Simulation summary

r2SCAN+rVV10 run on HfCoNiZn (F-43m, cubic) finished: cell volume per atom = 13 Å3/atom
PBEsol run on K3AgAu2As2 (C2/m) finished: cell volume per atom = 27 Å3/atom
PBEsol run on Sr2CuP2O8 (C2/m, monoclinic) (remark: not the ground state) finished: cell volume per atom = 14 Å3/atom
r2SCAN+rVV10 run on PbSnSe2 (Cmmm, orthorhombic) finished: cell volume per atom = 28 Å3/atom
MACE-MPA-0 (machine-learned potential) run on Hf2Au2In (P4_2/mnm, tetragonal) finished: cell volume per atom = 20 Å3/atom
MACE-MPA-0 (machine-learned potential) run on Ta2WMo3N4 (P4mm, tetragonal) finished: cell volume per atom = 12 Å3/atom
MACE-MPA-0 (machine-learned potential) run on β-RbCrCl3 (C2/m, monoclinic) (remark: not the ground state) finished: cell volume per atom = 29 Å3/atom
PBEsol run on ordered MgIn0.75Al0.25 (P4/mmm, tetragonal) finished: cell volume per atom = 22 Å3/atom
PBEsol run on GeSnSeTe (Cm, monoclinic) finished: cell volume per atom = 26 Å3/atom
HSE06 run on KRb3Li4Te4 (I4mm, tetragonal) finished: cell volume per atom = 32 Å3/atom
MACE-MPA-0 (machine-learned potential) run on V3Ir (Fm-3m, cubic) finished: cell volume per atom = 14 Å3/atom; vs experiment: V3Ir (Pm-3n): volume 13.70 Å³/atom (diffraction)
r2SCAN run on Cd4HfSn3O12 (P-1, triclinic) finished: cell volume per atom = 12 Å3/atom